First-principles data

vdW-DF-cx run on MgZnO2 [P-3m1] finished: volume per atom = 10 Å3/atom
DFT-r2SCAN run on BeZn3O4 [P-4m2] finished: volume per atom = 10 Å3/atom
PET-OMat-S (machine-learned potential) run on Ni6SbAs [Cmmm] finished: volume per atom = 12 Å3/atom
PET-MAD-S 1.6 (machine-learned potential) run on RbTlGeCl5Br [Imm2] finished: volume per atom = 28 Å3/atom
DFT (LDA) run on Ti3Ni2PdGe3 [Amm2] finished: volume per atom = 14 Å3/atom
DFT-HSE06 run on Cu6SnWSe4S4 [Imm2], +1.6% biaxial strain in the (010) plane finished: volume per atom = 22 Å3/atom
DFT (LDA) run on RuRh3 [Pmmm] finished: volume per atom = 13 Å3/atom
rVV10 run on P2Se [P2_1/m], (001) in-plane biaxial strain of +1.5% finished: volume per atom = 23 Å3/atom
r2SCAN+D3(BJ)-ATM run on Li4HfPtO6 [C2] finished: volume per atom = 9 Å3/atom
SevenNet-0 (machine-learned potential) run on FeB-type manganese monoboride [Pnma] finished: volume per atom = 8 Å3/atom; vs measured: volume 8.58 Å³/atom (diffraction)
r2SCAN+SOC run on Nb2CuCS2 [P3m1], (11-20) in-plane biaxial strain of -0.5% finished: volume per atom = 15 Å3/atom
DFT-PBEsol run on HgTlAlSeTe3 [P1] finished: volume per atom = 32 Å3/atom
DFT-r2SCAN run on zinc-blende GaAs [F-43m] finished: volume per atom = 23 Å3/atom; vs measured: volume 22.59 Å³/atom (diffraction)
DFT-r2SCAN run on ZnHg3Te4 [Amm2] finished: volume per atom = 34 Å3/atom
DFT-PBEsol run on Ba2TlVO6 [I4/m] finished: volume per atom = 14 Å3/atom
PET-MAD-S 1.6 (machine-learned potential) run on NaGaAs [C2/m], under 3 GPa pressure finished: volume per atom = 21 Å3/atom